Simulation summary

Sr2CaCu (space group P4mm) by PBEsol => atomic volume 35 Å³ per atom
K4Na2AsP (space group P-6m2) by PBEsol => atomic volume 31 Å³ per atom
ordered Sr0.5Ca0.5O2 (space group P2/c) by PBEsol => atomic volume 14 Å³ per atom
KSrTi2O6 (space group P4/mmm) by optB88-vdW+U => atomic volume 12 Å³ per atom
In2BSb3 (space group P3m1) by r2SCAN+SOC => atomic volume 29 Å³ per atom
AlSCl (space group P3m1) by HSE06+D3 => atomic volume 24 Å³ per atom
In3GaAsPSb2 (space group Cm) by PBEsol => atomic volume 29 Å³ per atom
CoAuIn (space group Imma) by r2SCAN => atomic volume 18 Å³ per atom
InHOSe (space group P21/m) by PBEsol => atomic volume 17 Å³ per atom
β-SeO2 (space group Pmc21), -1.6% biaxial strain in the (001) plane by PET-OMat-S+D3(BJ) (machine-learned potential) => atomic volume 14 Å³ per atom [experiment: unstrained SeO2 (P42/mbc): volume 14.58 Å³/atom (139 K, diffraction)]
Sn3Ge4C (space group P3m1) by rev-vdW-DF2 => atomic volume 25 Å³ per atom
Mg2LuNbO6 (space group R3) by SevenNet-0 (machine-learned potential) => atomic volume 12 Å³ per atom
RbAgGaF5 (space group Pmmm) by r2SCAN+D4 => atomic volume 16 Å³ per atom
GaPO4 (space group I-4) by MACE-MPA-0 (machine-learned potential) => atomic volume 16 Å³ per atom [experiment: GaPO4 (P3121): volume 12.60 Å³/atom (173 K, diffraction)]
WRu (space group Pm-3m) by PBEsol => atomic volume 15 Å³ per atom
ordered Ge0.25Si0.75 (space group I-42d) by r2SCAN => atomic volume 21 Å³ per atom